First-principles data

When WO3 (yellow, P21/c) is measured, the formation enthalpy is -200.8 kcal/mol, or -2.177 eV/atom (298 K). tetragonal WO3 in P4/ncc was studied in GGA-PBE, where its E_f equals -2.2 eV/atom.

Cd6S5Se in P3m1 was studied in GGA-PBE, where its E_f equals -0.7 eV/atom.

CdP4 in P21/c was studied in GGA-PBEsol, where its bulk modulus B0 equals 65 GPa.

Hf4ZrTa5Si6 in P3 (under biaxial strain of +3.6% in the (0001) plane, other dimensions fixed) was studied in GGA-PBEsol, where its density of states within about 0.4 eV of the Fermi energy equals 0.648 states/eV per atom, its E(ε) − E(0) equals 55.87 meV per atom and its average in-plane stress (σxx + σyy)/2 (tensile > 0) equals 13.54 GPa.

Within MACE-MPA-0 (machine-learned potential), Ba3HfZr2O9 in Cmmm is found to have a bulk modulus B0 of 153 GPa.

Within PET-OMAD-S (machine-learned potential), AgSn in R-3m is found to have a V/N of 21 Å3/atom.

Within GGA-PBEsol, MoRh9 in P-6m2 is found to have a density of states within about 0.2 eV of the Fermi energy of 1.415 states/eV per atom.

Al3GaS6 in R3 (+0.75% uniaxial strain parallel to [0001]) was studied in HSE06@PBE, where its theoretical direct band gap equals 2.952 eV.

Mo2CoS4 in C2/m (-1.5% (010) biaxial strain) was studied in GGA-PBE, where its density of states within about 0.2 eV of the Fermi energy equals 0.546 states/eV per atom, its E(ε) − E(0) equals 5.865 meV per atom and its average in-plane stress (σxx + σyy)/2 (tensile > 0) equals -3.891 GPa.

Within GGA-PBE, a 2D sheet of TaNbSe2S2I4 (uniaxial ΔL/L0 = +3% along the in-plane direction orthogonal to a shortest lattice vector) (remark: doubtful) is found to have a hole eff. mass (directional harmonic avg.) of 1.507 m0.

BAlN2 in P3m1 was studied in r²SCAN, where its theoretical direct band gap equals 5.570 eV.

Within GGA-PBEsol, MoNbCN in R3m is found to have a density of states within about 0.2 eV of the Fermi energy of 0.394 states/eV per atom and a Fermi velocity averaged over the Fermi surface of 5.215 10⁵ m/s.

Lu2CoGa3 in P63/mmc was studied in GGA-PBE, where its maximum spin magnetic moment on a single atom equals 0.320 Bohr magnetons.

As measured, LuIn3 (Pm-3m) has a volume of 23.59 Å³/atom (diffraction). LuIn3 in Pm-3m was studied in revPBE, where its V/N equals 25 Å3/atom.

Within GGA-PBEsol, PtNi3Ge4 in R3 is found to have an E_f of -0.2 eV/atom.

In the lab, unstrained Ga2S3 (Cc) shows a highest zone-centre phonon of 407 cm⁻¹ (powder, Raman scattering). Within CHGNet 0.3.0 (machine-learned potential), Ga2S3 in R-3c (+1.2% (0001) biaxial strain) (remark: without LO-TO splitting) is found to have a highest optical phonon frequency at Γ of 334 cm⁻¹.